Calculations on K2BiNbO6 in P4/mmm with SevenNet-0 (machine-learned potential) yield a volume per atom of 14.4 Å³ per atom.

With LDA (VWN), we obtain for LuGdIn2 in Fm-3m a net magnetization of 1.78 μB/atom.

Calculations on BrO3Rb in R3m with GW (G0W0 from PBE) yield a theoretical E_g^dir of 6.764 eV.

With GGA-PBEsol, we obtain for wurtzite CdS in P6_3mc (-1.2% biaxial strain in the (11-20) plane) a volume per atom of 24.6 Å³ per atom. When unstrained CdS (P63mc) is measured, the volume is 25.12 Å³/atom (diffraction).

Calculations on PdPtS2 in Pmm2 with MACE-MPA-0 (machine-learned potential) yield a bulk modulus B_0 of 108 GPa.

With GGA-PBE, we obtain for O7Sc2SiZr in Cmc2_1 a m_e* of 3.50 m_0.

With GGA-PBEsol, we obtain for K2Se4ZnZr in F-43m a theoretical electronic band gap of 1.30 eV.

Calculations on C2Cs2Pt in P-3m1 with r²SCAN (remark: without LO-TO splitting) yield an ω_max(Γ) of 1829 cm⁻¹. Experimentally, C2Cs2Pt (P-3m1) has a highest zone-centre phonon of 1835 cm⁻¹ (powder, Raman).

Calculations on ZnCdIn4Se8 in C2 (-0.5% uniaxial strain along [001]) with r²SCAN yield a theoretical E_g^dir of 1.418 eV.

Calculations on AlAs3P4Sb6 in R3m with MACE-MPA-0 (machine-learned potential) (remark: without LO-TO splitting) yield an ω_max(Γ) of 400 cm⁻¹.

With r²SCAN, we obtain for 1T-PdTe2 (at 3 GPa) a volume per atom of 23.8 Å³ per atom. Experimentally, PdTe2 (P-3m1) at ambient pressure has a volume of 23.90 Å³/atom (113 K, diffraction).

With WC, we obtain for CuZr in P4/nmm a theoretical electronic band gap of 0.00 eV.